I6KPb2Rb (space group R3, rhombohedral) | CAM-B3LYP | calculated width of the largest electronic gap close to EF 5.151 eV | calculated ε(lowest unoccupied) − ε(highest occupied) 5.151 eV
Cu2MgO4 (space group I41/amd, tetragonal), neutral F at an interstitial site, 28 atoms per supercell | HISS | calculated width of the largest electronic gap close to EF 2.749 eV | calculated ε(lowest unoccupied) − ε(highest occupied) 2.749 eV | total magnetization of the cell 1 μB | maximum atom-resolved spin moment 0.741 μB
BiI6InRb2 (space group R3, rhombohedral), Br on the I site (site 2 of 2), 1 out of 24 | hybrid DFT (HSE06) | calculated width of the largest electronic gap close to EF 1.823 eV | calculated ε(lowest unoccupied) − ε(highest occupied) 1.823 eV
Y3CuGeS7 (space group P63), Cl substituting for S (site 2 of 3), 1 in 28 | r²SCAN+D3(BJ)-ATM | calculated width of the largest electronic gap close to EF 0.902 eV | calculated ε(lowest unoccupied) − ε(highest occupied) 0.701 eV [experimental value: undoped Y3CuGeS7 (hexagonal, P63): band gap 2.12 eV (approximate value)]
CdI2-type NiO2, Cd on the Ni site, doped with 5.56% cadmium | HSE06+D3(BJ) | calculated width of the largest electronic gap close to EF 1.407 eV | calculated ε(lowest unoccupied) − ε(highest occupied) 1.407 eV | total magnetization of the cell 2 μB | maximum atom-resolved spin moment 0.308 μB
vacancy-ordered double perovskite Br6Rb2Ti, Sb on the Ti site, 1 out of 4 | hybrid DFT (HSE06) (remark: doubtful) | calculated width of the largest electronic gap close to EF 0.889 eV
SSeW (space group P-6m2, hexagonal), Sb on the S site, 1 out of 8 | GFN1-xTB (tight binding) | calculated width of the largest electronic gap close to EF 0.543 eV | calculated ε(lowest unoccupied) − ε(highest occupied) 0.000 eV [experimental value: SSeW (P3m1): optical gap 1.84 eV (film, 1 layer, photoluminescence band centre)]
MnHfAs2O8 (space group I-4m2), F substituting for O (2-fold site), 1 in 24 | hybrid DFT (HSE06) (remark: not the ground state) | calculated width of the largest electronic gap close to EF 1.802 eV | calculated ε(lowest unoccupied) − ε(highest occupied) 1.802 eV | total magnetization of the cell 16 μB | maximum atom-resolved spin moment 4.503 μB
Tl2Au4S3 (space group Pmmn) | SCAN0 | calculated width of the largest electronic gap close to EF 2.509 eV | calculated ε(lowest unoccupied) − ε(highest occupied) 2.509 eV [experimental value: Tl2Au4S3 (phase not stated): band gap 1.63 eV (direct)]
Ba2Bi2O7 (space group Imma, orthorhombic), Sb on the Bi site (site 1 of 2), 1 out of 8 | hybrid DFT (HSE06) | calculated width of the largest electronic gap close to EF 1.528 eV | calculated ε(lowest unoccupied) − ε(highest occupied) 1.528 eV
Cd2HgS3 (space group P63mc, hexagonal), neutral H at an interstitial site, 36 atoms per supercell | hybrid DFT (HSE06) (remark: doubtful: the k-mesh, or the interpolation on it, may be too coarse) | calculated width of the largest electronic gap close to EF 0.864 eV
stannite CdCu2GeTe4 | MN12-SX | calculated width of the largest electronic gap close to EF 0.714 eV | calculated ε(lowest unoccupied) − ε(highest occupied) 0.511 eV
Hf3N2O3 (space group Cmc21, orthorhombic) | hybrid DFT (HSE06) | calculated width of the largest electronic gap close to EF 4.570 eV | calculated ε(lowest unoccupied) − ε(highest occupied) 4.570 eV
Mg2O4Si (space group Cmc21, orthorhombic) | DFT-LDA | calculated width of the largest electronic gap close to EF 4.741 eV | calculated ε(lowest unoccupied) − ε(highest occupied) 4.741 eV [experimental value: Mg2O4Si (forsterite, Pnma): band gap 8.4 eV (single crystal)]
Hg2SSe (space group P3m1, trigonal), neutral S antisite on the Se site, 36 atoms per supercell | PBE0 | calculated width of the largest electronic gap close to EF 0.983 eV | calculated ε(lowest unoccupied) − ε(highest occupied) 0.983 eV
Mo3Ni2O8 (space group P63mc, hexagonal) | B1WC | calculated width of the largest electronic gap close to EF 2.365 eV | calculated ε(lowest unoccupied) − ε(highest occupied) 2.365 eV | maximum atom-resolved spin moment 1.693 μB [experimental value: band gap 1.7 eV (polar hexagonal A2Mo3O8 (kamiokite type), single crystal, optical transmittance), ordered moment 1.1 μB (hexagonal, polar honeycomb M2Mo3O8 type, single crystal, for Ni, 2 K, single-crystal neutron diffraction)]